First-principles data

According to HSE06 hybrid DFT, CdMoTeO6 (cadmium telluromolybdate) (P-42_1m, No. 113) (at the r2SCAN+rVV10 geometry) has a theoretical band gap of 4.32 eV. In the lab, it shows a band gap of 3.59 eV (tetragonal).
According to HSE06+D3, orthoferrite TmFeO3 (remark: 4f levels left out) has a theoretical least direct gap of 3.65 eV.
At the optB86b-vdW level, RbTi2(PO4)3 (R-3c) shows an elastic constant C33 of 226 GPa, an elastic constant C44 of 81.0 GPa and an elastic constant C66 of 48.6 GPa.
At the HISS level, NiWO4 (nickel tungstate) (P2/c, No. 13) (using the r2SCAN+U-optimized structure) shows a theoretical least direct gap of 4.99 eV. Measurements on NiWO4 (P2/c) find a smallest direct gap of 3.0 eV (nanostructure, UV-Vis-NIR absorbance).
According to vdW-DF2, FeGe(OH)6 (P1, No. 1) has a theoretical least direct gap of 0.38 eV.
According to vdW-DF-cx, cubic cobalt(II) oxide (Fm-3m, No. 225) (remark: in its own antiferromagnetic order) has a magnetic moment of 0.00 μB/atom.
At the PBE0 level, ilmenite NiTiO3 (R-3) (remark: without LO-TO splitting) shows a highest zone-center phonon of 726 cm-1. As measured, NiTiO3 (R-3) has a highest zone-centre phonon of 705 cm⁻¹ (powder, Raman spectroscopy).
According to r2SCAN meta-GGA, PdH (Fm-3m) has a volume of 8.6 Å³/atom. In the lab, it shows a volume of 8.12 Å³/atom (diffraction).
According to r2SCAN+D3, cubic Laves phase ScCo2 has a lattice constant a of 6.855 Å. As measured, it has a = 6.89 Å (diffraction).
At the optB88-vdW level, MgCu2-type lanthanum dialuminide shows an isotropic shear modulus of 43.7 GPa, an isotropic Young's modulus of 108 GPa, an isotropic Poisson's ratio of 0.234, an elastic constant C11 of 137 GPa, an elastic constant C12 of 32.8 GPa and an elastic constant C13 of 32.8 GPa. As measured, LaAl2 (Fd-3m) has a C11 of 144 GPa.
At the HSE06+D3 level, C15 LaPt2 shows a lattice constant a of 7.675 Å. In the lab, LaPt2 (Fd-3m) shows a = 7.774 Å (diffraction).
According to r2SCAN meta-GGA, LuAg2 (I4/mmm, No. 139) has a volume of 20.1 Å³/atom.
At the rVV10 level, Ba3MgTa2O9 (barium magnesium tantalate) (P-3m1, No. 164) shows a theoretical least direct gap of 3.49 eV.
According to B3LYP, stephanite (Ag5SbS4) (geometry optimized with r2SCAN) (remark: it relaxed far from the starting structure) has a theoretical band gap of 1.92 eV. Measurements on it find a band gap of 1.62 eV (stephanite, powder, diffuse reflectance spectroscopy).
At the optB86b-vdW level, Zn3In2S6 (P3m1, No. 156) shows a formation energy of -0.68 eV/atom.
At the revPBE+D3 level, KEuPSe4 (P21/m) (remark: in its own antiferromagnetic order) shows a magnetic moment of 0.00 μB/atom.
At the vdW-DF2 level, Li2ZrF6 (lithium hexafluorozirconate) (P-31m, No. 162) shows a volume of 11.6 Å³/atom. Experimentally, it has a volume of 11.09 Å³/atom (diffraction).
At the PBEsol+U level, CaFeSi2O6 (C2/c, No. 15) (remark: on the crystal relaxed again in that, with a U of 3.5 eV on Fe) shows a static dielectric constant of 9.8. As measured, it has a static permittivity of 8.99 (hedenbergite, diopside type).
At the r2SCAN meta-GGA level, USi3 (uranium trisilicide) (Pm-3m, No. 221) shows a formation energy of -0.31 eV/atom. As measured, it has a formation enthalpy of -31.6 kcal/mol, or -0.343 eV/atom (298 K).
According to PBE0, SiS2-type beryllium chloride has a lattice constant a of 6.047 Å, a lattice constant b of 11.083 Å and a lattice constant c of 5.226 Å. In the lab, it shows a = 5.285, b = 9.807, c = 5.227 Å (diffraction, on the paper's own axes).
At the r2SCAN+rVV10 level, BeAl2O4 (Pnma) shows a lattice constant a of 9.385 Å, a lattice constant b of 5.464 Å and a lattice constant c of 4.416 Å. In the lab, it shows a = 9.415 Å (X-ray diffraction, on the paper's own axes).
According to r2SCAN+rVV10, Eu2W3O12 (C2/c) has a lattice constant a of 7.625 Å, a lattice constant b of 11.312 Å, a lattice constant c of 11.439 Å and a cell angle β of 109.30 degrees.
According to r2SCAN meta-GGA, CrCl2 (Pnnm) (remark: in its own antiferromagnetic order) has a magnetic moment of 0.00 μB/atom.
At the MS2 level, Ce3Pd3Bi4 (I-43d, No. 220) shows a spin moment of Ce of 0.00 μB.